crystal & symmetry & case & method & formation energy from the elements [eV/atom] & observed \\
\hline
MgGa4Al3 & P4/mmm & - & GGA-PBEsol & -0.01 & - \\
monoclinic La$_3$Sb$_4$Te$_4$Y & Cm & - & r²SCAN+rVV10 & -1.44 & - \\
RhVO4 & P21 & no spin & r²SCAN+U & -1.73 & - \\
wurtzite-derived BeCN$_2$ & - & - & HSE06 hybrid DFT & -0.44 & - \\
tetragonal As$_2$CaO$_8$Zr & I$\bar{4}$m2 & - & r2SCAN meta-GGA & -2.38 & - \\
SeO2 & P212121 & - & r²SCAN+rVV10 & -0.73 & SeO2 (P42/mbc): formation enthalpy = -0.778 eV/atom (298 K, Kubaschewski thermochemical tables) \\
tetragonal Cr$_2$Si$_6$V & I4/mmm & - & r2SCAN meta-GGA & -0.30 & - \\
tetragonal Ag$_2$KPS$_4$ & I$\bar{4}$2m & - & revTPSS & -0.43 & - \\
mullite-type Al$_2$Bi$_2$Ga$_2$O$_9$ & - & - & HSEsol & -2.19 & - \\
Be2SnP2Se & I-4m2 & - & r2SCAN meta-GGA & -0.49 & - \\
monoclinic BaC$_2$O$_5$ & Cm & - & HSE06 hybrid DFT & -1.94 & - \\
orthorhombic LiMn$_2$Te$_3$ & Imm2 & - & r2SCAN meta-GGA & -0.61 & - \\
trigonal Ca$_9$N & P$\bar{3}$m1 & treated as non-magnetic & r2SCAN meta-GGA & -0.23 & - \\
LiZnInP2 & P-4m2 & - & HSE06 hybrid DFT & -0.47 & - \\
tetragonal Ge$_2$Ir$_2$TaV & P$\bar{4}$m2 & - & r2SCAN meta-GGA & -0.62 & - \\
triclinic AlO$_8$W$_3$ & P$\bar{1}$ & - & r²SCAN+U & -2.28 & - \\
monoclinic AlN$_3$SiZn & Cm & - & r2SCAN meta-GGA & -1.14 & - \\
SnGeSb2Te2 & P3m1 & - & r²SCAN+rVV10 & -0.09 & - \\
K4CuIn5Se10 & P-1 & - & r²SCAN+rVV10 & -0.95 & - \\
orthorhombic CsCuS$_2$ & Cmcm & - & r2SCAN meta-GGA & -0.71 & - \\
rhombohedral As$_2$Ba$_3$O$_8$ & R$\bar{3}$m & - & r2SCAN meta-GGA & -2.52 & formation enthalpy = -3421 kJ/mol, or -2.727 eV/atom (298 K) \\
Ra2Sn & Fm-3m & - & r2SCAN meta-GGA & -0.59 & - \\
RuBe4Si & F-43m & - & r2SCAN meta-GGA & -0.38 & - \\
ZnAlBiTe & R3m & - & r²SCAN+rVV10 & -0.24 & - \\